Computed values

1. Ti2Co [I4/mcm]: MACE-MPA-0 (machine-learned potential) atomic volume 14.7 Å³/atom; vs lab value: Ti2Co (Fd-3m): volume 12.70 Å³/atom (diffraction)
2. Y2AsSe [Pmmn]: DFT-r2SCAN atomic volume 24.3 Å³/atom
3. Rb2CdHgSb2 [P-6m2]: mBEEF atomic volume 38.0 Å³/atom
4. NbWSSe3 [P3m1]: r²SCAN+D3(BJ) atomic volume 20.6 Å³/atom
5. MgZnO2 [P4/nmm]: DFT-r2SCAN atomic volume 9.5 Å³/atom
6. PdCuZn [I4mm]: r²SCAN+rVV10 atomic volume 13.0 Å³/atom
7. A15 Mo3Ge: DFT-r2SCAN atomic volume 15.0 Å³/atom
8. Sc2Pt2BiSb [P-4m2]: DFT-PBEsol atomic volume 21.6 Å³/atom